Computed values

We ran rigid-ion Morse (force field) on Ni2SiO4 [Fd-3m] and found that its cell volume per atom is 9 A^3/atom. Experimentally, it has a volume of 9.30 Å³/atom (296 K, diffraction).
We ran PET-OMat-S (machine-learned potential) on Hf2Ti7 [Amm2] and found that its formation energy from the elements is 0.0 eV atom⁻¹.
We ran LDA on Ge at the Al position (GeAl) (4-fold site) in Al2NP [R3m] (1 in 14) (remark: doubtful: it includes the strain energy of another functional's geometry) and found that its substitution energy is 1.5 eV.
We ran PBE+D3(BJ) on a neutral Ag-on-Al antisite defect (AgAl) in Al3Ag [Pm-3m] (32-atom cell, Al-rich) (remark: doubtful: it includes the strain energy of another functional's geometry) and found that its formation energy is -0.5 eV.